DFT results

Formula	Space group	Method	Volume [Å³ per atom]	lab value
HfOS	P213	r2SCAN+rVV10	15	-
AgHgSI	P212121	r2SCAN+D4	29	AgHgSI (Pmma): volume = 29.06 Å³/atom (diffraction)
CsAgF3 perovskite	I4/mcm	HSE06	19	volume = 17.94 Å³/atom (diffraction)
TiFe6Al6	Immm	r²SCAN	13	-
ScBe2CN	P3m1	r²SCAN	9	-
CaBi2S4	R-3m	r²SCAN	26	-
Rb2SmScTe4	R-3m	r2SCAN+rVV10	36	-
MoBeB2	C2/m	PBE	9	-